Calculated properties

| formula | symmetry | system | functional | result | lab value |
|---|---|---|---|---|---|
| V4Co2Ni3Si3 | C2 | - | r²SCAN | largest atomic moment 1.27 μB; magnetisation 0.00 T; size of the spin polarisation at Fermi level 0.0 %; lead of parallel spins over the best other order -25 meV per magnetic atom | - |
| KInSnS4 | P2/m | - | GGA-PBE | density 3.43 g/cm³; cohesive energy 3.38 eV/atom | KInSnS4 (hexagonal): density = 3.249 g/cm³ (X-ray density) |
| KMgBr3 | Pnma | - | r²SCAN | energy of formation -1.8 eV per atom | - |
| Ti3Sn | Cmcm | non-spin-polarized | r²SCAN | density 6.09 g/cm³; states at Fermi level 0.67 per eV per atom | Ti3Sn (P63/mmc): density = 6 g/cm³ |
| NaMn2F6 | P21/c | - | r²SCAN | largest atomic moment 3.77 μB; magnetisation 0.93 T; size of the spin polarisation at Fermi level 100 %; lead of parallel spins over the best other order 5 meV per magnetic atom | - |
| LiVS2 | P-3m1 | - | GGA-PBE | volume 15 Å³ per atom | volume = 15.19 Å³/atom (diffraction) |
| RbCdSb | P-6m2 | - | r2SCAN+rVV10 | density 4.80 g/cm³; energy above competing phases 27 meV/atom; cohesive energy 2.13 eV/atom | - |
| SrCu2SiTe4 | I-42m | - | HSEsol | computed least direct gap 0.83 eV; density 5.55 g/cm³; energy above competing phases 76 meV/atom | - |